formula & symmetry & case & method & result & experiment \\
\hline
LaPd3Se4 & Pm-3n & - & r2SCAN, Reuss's bound at 300 K & Reuss bulk modulus at 300 K by r2SCAN 88.4 GPa & - \\
Pd2I3Br & P21 & - & r²SCAN & volume 35 Å³/atom & - \\
zinc diiodide & Ibam & (010) surface & r2SCAN+rVV10 & ionization energy 6.5 eV & - \\
PbPtS3 & Pnma & temperature: 600, bands: hse06, carriers: electrons, doping: 19 & strained cells' levels (r2SCAN, without spin-orbit coupling) & electrons' deformation potential 1.4 eV & - \\
In3AlGeSiAs4 & Cm & indium vacancy & the study of a defect (r2SCAN+rVV10, against HSE06's band edges) & defect's formation energy in mid-gap, under the growth that favours it 2.17 eV & - \\
Pb3WO6 (lead tungsten oxide) & R3 & - & HSE & volume 17 Å³/atom & - \\
LuYMgS4 (lutetium yttrium magnesium sulfide) & Imma & - & r²SCAN & reflectance at 58.4 nm by TDDFT 5.1 %; reflectance at 30.4 nm by TDDFT 0.52 %; depth of absorption at 58.4 nm by TDDFT 26.3 nm; depth of absorption at 30.4 nm by TDDFT 28.8 nm & - \\
Ru3Ge4Sb3 & Im-3m & - & r²SCAN & bulk modulus 138 GPa & - \\
MgS5 (magnesium sulfide) & P4_2 & - & HSE & theoretical band gap 3.0 eV & - \\
Cs2RbAg2GaS4 & P2_1/c & temperature: 300 & r2SCAN+rVV10 & lattice thermal conductivity in its best direction at 300 K by the Boltzmann equation in r2SCAN 0.36 W/(m K); mean lattice thermal conductivity with one isotope of each element at 300 K by the Boltzmann equation in r2SCAN 0.34 W/(m K); share of the heat-carrying phonons' scattering that is by four-phonon collisions at 300 K by the Boltzmann equation in r2SCAN 23.0 %; free path beyond which half of the heat is carried at 300 K by the Boltzmann equation in r2SCAN 9.9 nm; lattice thermal conductivity along a at 300 K by the Boltzmann equation in r2SCAN 0.32 W/(m K); lattice thermal conductivity along b at 300 K by the Boltzmann equation in r2SCAN 0.36 W/(m K) & - \\
MgZn4InAlO8 & P2_1/c & - & r²SCAN & electrons' distance to the next band at their edge 1.07 eV; holes' least distance to the next band, among the states near their edge 0.00 eV; hole mass in the lightest direction 1.50 mₑ; distance from the holes' edge to the other spin's 0.00 eV; holes' distance to the next band at their edge 0.01 eV & - \\
Y2Cu2O5 (yttrium copper oxide) & Pnma & - & r2SCAN+U & volume 14 Å³/atom & volume 13.77 Å³/atom (diffraction) \\